We ran DFT (PBEsol) on vacancy-ordered double perovskite Cs2SnCl6 (Fm-3m) (+0.8% uniaxial strain along [001]) and found that its volume is 30.9 Å³/atom. In experiments on unstrained Cs2SnCl6 (Fm-3m), the volume is 30.77 Å³/atom (diffraction).

When SnReSTe3 (P3m1) (at 2 GPa) is calculated with PBE+D3(BJ), the volume is 23.5 Å³/atom.

We ran DFT (r2SCAN) on Sr2ScNbO6 (I4/m) (+1.5% uniaxial strain along [100]) and found that its lattice constant c is 8.145 Å, its density is 5.124 g/cm³, its mean distance to the nearest neighbour is 2.125 Å, its shortest distance from Sr to its first shell of neighbours is 2.617 Å, its longest distance from Sr to its first shell of neighbours is 2.880 Å and its mean transverse strain is -0.349 %.

We ran DFT (PBEsol) on RbAlO₂ (No. 227) and found that its volume is 16.3 Å³/atom. In the lab, it shows a volume of 15.47 Å³/atom (diffraction).